| compound | space group | expt. | theory | average volume per atom [Å³/atom] |
|---|---|---|---|---|
| YVO4 | I41/amd | volume = 13.28 Å³/atom (diffraction) | PET-MAD-S 1.6+D3(BJ) (machine-learned potential) | 13.2 |